Compound	Space group	Case	Method	Remark	Result	observed
Pb₂MgS₃	I4/mmm	-	HSE06 hybrid DFT	doubtful: it includes the strain energy of another functional's geometry	formation energy -0.84 eV/atom	-
alpha-WCl₆	-	at p = 6 GPa	r²SCAN+rVV10	-	volume 20.5 Å³/atom	WCl6 (R-3) at ambient pressure: volume = 25.50 Å³/atom (diffraction)
NaInO2	R-3m	-2.4% uniaxial strain along [1-100], other dimensions held	GGA-PBEsol	-	energy relative to the unstrained cell 5.108 meV/atom; uniaxial stress, positive in tension -5.618 GPa	-
WNiP	P6̄2m	-	HSE06 hybrid DFT	-	computed band gap 0.00 eV	-
Sr₂AuP	R3m	-	HSE06 hybrid DFT	-	elastic constant C33 46.95 GPa; elastic constant C44 12.91 GPa; Poisson's ratio (Hill average) 0.279; longitudinal speed of sound in a polycrystal 3.139 km/s; transverse speed of sound in a polycrystal 1.738 km/s; elastic Debye temperature 180.7 K	-
Hf₂SnS₂Se₄	P3m1	at p = 3 GPa	HSE06+D3	-	computed smallest direct gap 1.960 eV; hole mass (harmonic mean over directions) 0.279 m_e	-
Pb₂ScBiSn₂O₉	Cmmm	-	r2SCAN meta-GGA	-	mean electron effective mass 0.45 m_e	-
Ca₂PdAu₃Cd₂	P3m1	using the Ca₂PdAu₃In₂ cell parameters	HSE06 hybrid DFT	-	density of states within about 0.2 eV of the Fermi level 0.388 states/eV per atom	-
Be₂CuScTe₄	I4̄2m	-	GGA-PBEsol	-	hole mass (harmonic mean over directions) 0.667 m_e; shear modulus (Hill average) 16.31 GPa; Young's modulus (Hill average) 44.48 GPa; elastic constant C11 66.11 GPa; elastic constant C12 41.55 GPa	-
ScAgCu2F8	I-4	+2.4% biaxial strain in the (001) plane	HSE06 hybrid DFT	-	computed band gap 3.12 eV	-
μ-Nb₇Ni₆	-	uniaxial strain ∥ [11̄00]: +2%	GGA-PBEsol	-	volume 14.1 Å³/atom	-
V5Ru4Ni	P4/mmm	-	GGA-PBEsol	-	density of states within about 0.2 eV of the Fermi level 1.383 states/eV per atom	-
Bi₂Se₂Te	I4/mmm	-	rMS-RPBEl	doubtful: it includes the strain energy of another functional's geometry	formation energy 0.05 eV/atom	Bi2Se2Te (R-3m): formation enthalpy = -128 kJ/mol
Ti₆CSe₂	C2/m	-	GGA-PBEsol	-	volume 14.4 Å³/atom	-
Ru₂₁B₆Sn₂	Fm3̄m	-	GGA-PBEsol	-	volume 12.4 Å³/atom	-
CrPt₂In	P4/mmm	+2.4% biaxial strain in (001), no Poisson relaxation	GGA-PBEsol	-	net magnetic moment 0.00 μB/atom	-
Sr₂Cu₂MgO₂Se₂	I4/mmm	-	GGA-PBEsol	-	bulk modulus 81 GPa	-
ScTi₄Al₅	P4/mmm	-	GGA-PBEsol	-	volume 16.3 Å³/atom	-
Sr₂W₃O₈	C2/m	ε_biax = -1.2% in the (010) plane	r2SCAN meta-GGA	-	volume 13.2 Å³/atom	-
V2GaGe	P63/mmc	-	HSE06 hybrid DFT	doubtful	density of states within about 0.2 eV of the Fermi level 0.591 states/eV per atom	-
MoAl8	I4/mmm	-	GGA-PBEsol	-	volume 15.8 Å³/atom	-
Li₂TlGaSe₄	I4̄2m	-	r2SCAN meta-GGA	-	mean electron effective mass 0.16 m_e	-
TaNb₂MoC₄	P1̄	ordered variant in P1̄	GGA-PBEsol	-	shear modulus (Hill average) 210.5 GPa; Young's modulus (Hill average) 520.0 GPa; highest zone-centre vibration of the computed cell 701.1 cm⁻¹; Poisson's ratio (Hill average) 0.235; longitudinal speed of sound in a polycrystal 7.872 km/s; transverse speed of sound in a polycrystal 4.630 km/s	-
BaFeCoP2O8	R3	-	OFR2	-	largest spin moment on one atom 3.723 μB	-
Hf4TiC5	R-3m	-	HSE06 hybrid DFT	-	density of states within about 0.2 eV of the Fermi level 0.099 states/eV per atom	-
TiAu₄	I4/m	ε_biax = -2% in the (001) plane	r2SCAN meta-GGA	-	energy relative to the unstrained cell 4.392 meV/atom; mean in-plane stress, positive in tension -1.942 GPa	-
C₆H₁₆Al₂Cl₄N₂	P1̄	uniaxial strain ∥ [010]: -0.5%	rVV10	-	computed smallest direct gap 5.488 eV	-
Hf₃PO	Cmcm	-	SevenNet-l3i5 (machine-learned potential)	without LO-TO splitting	highest zone-center phonon frequency 408 cm-1	-
Bi2O2Te	I4/mmm	+2.4% biaxial strain in the (100) plane	r²SCAN+SOC	-	computed band gap 0.00 eV	-
YFe2GeP	I4mm	-1.2% uniaxial strain along [110]	r2SCAN meta-GGA	-	volume 14.6 Å³/atom	-
HfO₂	Pmn2₁	+1.12% shear, axes [100] and [010]	MVS	doubtful	hole mass (harmonic mean over directions) 2.961 m_e	-
Cu₃AsTe₄	I4̄2m	+4.5% shear, axes [110] and [001]	optB88-vdW	-	density of states within about 0.2 eV of the Fermi level 0.512 states/eV per atom; energy relative to the unstrained cell 3.810 meV/atom; shear stress 0.939 GPa	-